In experiments on BiAgCs2Cl6 (Fm-3m), a = 10.777 Å (double perovskite). r2SCAN+rVV10 predicts that BiAgCs$_2$Cl$_6$ double perovskite in Fm$\bar{3}$m, cubic has a lattice parameter a of 10.719 Å.

Experimentally, OsNaO3 (Pnma) has a = 5.383, b = 7.576, c = 5.324 Å (powder, X-ray diffraction at ambient conditions, on the paper's own axes). rev-vdW-DF2 gives orthorhombic perovskite OsNaO$_3$ a lattice parameter a of 5.392 Å, a b-axis length of 7.577 Å and a c-axis lattice parameter of 5.327 Å.

Experimentally, NiCr2O4 (Fd-3m) has a = 8.317 Å (spinel, X-ray diffraction). DFT-PBE predicts that NiCr2O4 in Fd-3m has a lattice parameter a of 8.333 Å.

DFT-PBEsol gives Rb2CO3 in P21/c a lattice parameter a of 5.840 Å, a b-axis length of 9.957 Å, a c-axis lattice parameter of 7.485 Å and a ∠(a, c) of 97.10 degrees.

When CsGdCdSe3 (Cmcm) is measured, a = 4.278, b = 15.832, c = 11.155 Å (153 K, diffraction, on the paper's own axes). r2SCAN0 gives CsGdCdSe3 in Cmcm a lattice parameter a of 4.311 Å, a b-axis length of 16.055 Å and a c-axis lattice parameter of 11.260 Å.

As measured, Pd2BaAs2 (I4/mmm) has a = 4.486, c = 10.315 Å (high-temperature form, ThCr2Si2 type). r2SCAN+rVV10 gives ThCr2Si2-type Pd$_2$BaAs$_2$ a lattice parameter a of 4.486 Å and a c-axis lattice parameter of 10.396 Å.

Experiment gives Tb (P63/mmc) a = 3.606, c = 5.697 Å (α, 298 K). DFT-HSE06 predicts that hcp Tb has a lattice parameter a of 3.652 Å and a c-axis lattice parameter of 5.833 Å.

In the lab, CsSmCdSe3 (Cmcm) shows a = 4.3, b = 15.779, c = 11.201 Å (153 K, diffraction, on the paper's own axes). DFT-PBE gives CsSmCdSe3 in Cmcm a lattice parameter a of 4.366 Å, a b-axis length of 16.359 Å and a c-axis lattice parameter of 11.353 Å.

When K2WO4 (C2/m) is measured, a = 12.39, b = 6.105, c = 7.56 Å (crystal structure determination, on the paper's own axes). HSE06+D3 gives K2WO4 in C2/m a lattice parameter a of 12.254 Å, a b-axis length of 6.021 Å, a c-axis lattice parameter of 7.451 Å and a ∠(a, c) of 115.55 degrees.

In experiments on Sn2Pd (I41/acd), a = 6.49, c = 24.39 Å (low-temperature, tI48). revPBE+D3 gives α-Sn$_2$Pd a lattice parameter a of 6.479 Å and a c-axis lattice parameter of 24.291 Å.

In the lab, Cr2Ti (P63/mmc) shows a = 4.9, c = 7.927 Å (hexagonal, high-temperature form). BEEF-vdW predicts that C14 Laves phase Cr$_2$Ti has a lattice parameter a of 4.884 Å and a c-axis lattice parameter of 7.843 Å.

When KH (Fm-3m) is measured, a = 5.7 Å (B1). DFT-r2SCAN predicts that rock-salt KH has a lattice parameter a of 5.658 Å.

When GaAs (F-43m) is measured, a = 5.653 Å (zincblende, 300 K). DFT-PBEsol predicts that GaAs has a lattice parameter a of 5.658 Å.

As measured, LiIO3 (P63) has a = 5.48, c = 5.17 Å (E2_3). HSE06+D3 gives hexagonal LiIO$_3$ a lattice parameter a of 5.392 Å and a c-axis lattice parameter of 5.001 Å.

Measurements on ScTbO3 (Pnma) find a = 5.723 Å (Pbnm b, on the paper's own axes). vdW-DF-cx predicts that ScTbO$_3$ in Pnma, orthorhombic has a lattice parameter a of 5.718 Å, a b-axis length of 7.874 Å and a c-axis lattice parameter of 5.416 Å.

r2SCAN+D3 predicts that KH$_3$Se$_2$O$_6$ in Pbcn, orthorhombic has a lattice parameter a of 15.959 Å, a b-axis length of 6.115 Å and a c-axis lattice parameter of 6.271 Å.

In experiments on Na3Li(SO4)2·6H2O (R3c), a = 8.44, c = 30.19 Å. revPBE predicts that Na$_3$Li(SO$_4$)$_2$·6H$_2$O in R3c, rhombohedral has a lattice parameter a of 8.739 Å and a c-axis lattice parameter of 31.452 Å.

Measurements on Ag2MoO4 (Fd-3m) find a = 9.313 Å (spinel type). DFT-PBE predicts that Ag2MoO4 in Fd-3m has a lattice parameter a of 9.432 Å.

As measured, RbCl (Fm-3m) has a = 6.58 Å. PBE0 predicts that rock-salt RbCl in Fm-3m has a lattice parameter a of 6.655 Å.

Measurements on Pb3B3O10N (Pnma) find a = 10.348, b = 7.891, c = 11.212 Å (293 K, diffraction, on the paper's own axes). r2SCAN+D3 gives Pb$_3$B$_3$O$_{10}$N in Pnma, orthorhombic a lattice parameter a of 10.305 Å, a b-axis length of 7.935 Å and a c-axis lattice parameter of 11.094 Å.

PBE+D3 gives YTe3 in Cmcm a lattice parameter a of 4.234 Å, a b-axis length of 25.165 Å and a c-axis lattice parameter of 4.347 Å.

Measurements on Ru2Gd (P63/mmc) find a = 5.276, c = 8.904 Å (MgZn2 type (C14)). LAK predicts that MgZn2-type Ru$_2$Gd has a lattice parameter a of 5.432 Å and a c-axis lattice parameter of 9.018 Å.

As measured, HgCs2Cl4 (Pnma) has a = 9.82, b = 7.607, c = 13.422 Å (orthorhombic, 300 K, powder XRD, on the paper's own axes). HSEsol gives HgCs$_2$Cl$_4$ in Pnma, orthorhombic a lattice parameter a of 9.765 Å, a b-axis length of 7.493 Å and a c-axis lattice parameter of 13.706 Å.

When CdSe (P63mc) is measured, a = 4.309 Å (wurtzite, table headed low temperature). HSEsol gives wurtzite CdSe in P63mc a lattice parameter a of 4.296 Å and a c-axis lattice parameter of 6.999 Å.

In experiments on UB2 (P6/mmm), a = 3.136, c = 3.988 Å (AlB2 type). r2SCAN+D4 gives AlB2-type UB$_2$ a lattice parameter a of 3.075 Å and a c-axis lattice parameter of 4.038 Å.

r2SCAN+D3 predicts that LiNaHSiB$_3$O$_8$ in P2$_1$/c, monoclinic has a lattice parameter a of 6.707 Å, a b-axis length of 13.744 Å, a c-axis lattice parameter of 7.617 Å and a ∠(a, c) of 124.03 degrees.

In the lab, WAl6Ca4O16 (I-43m) shows a = 9.29 Å (diffraction). LAK predicts that WAl$_6$Ca$_4$O$_{16}$ in I$\bar{4}$3m, cubic has a lattice parameter a of 9.381 Å.

As measured, AgLaSb2 (P4/nmm) has a = 4.391, c = 10.848 Å (tetragonal ZrCuSi2-type, powder XRD). HSEsol gives AgLaSb$_2$ in P4/nmm, tetragonal a lattice parameter a of 4.349 Å and a c-axis lattice parameter of 10.853 Å.

As measured, TaN (Fm-3m) has a = 4.358 Å (powder). DFT-PBEsol gives δ-TaN a lattice parameter a of 4.377 Å.

Measurements on BiOCl (P4/nmm) find a = 3.885, c = 7.349 Å (293 K, diffraction). DFT-PBE predicts that matlockite-type BiOCl has a lattice parameter a of 3.909 Å and a c-axis lattice parameter of 8.185 Å.

revPBE+D3 gives EuKSiS$_4$ in P2$_1$, monoclinic a lattice parameter a of 6.429 Å, a b-axis length of 6.423 Å, a c-axis lattice parameter of 8.627 Å and a ∠(a, c) of 109.07 degrees.

In the lab, SnNiZr (F-43m) shows a = 6.113 Å (diffraction). vdW-DF3-opt2 gives half-Heusler SnNiZr a lattice parameter a of 6.105 Å.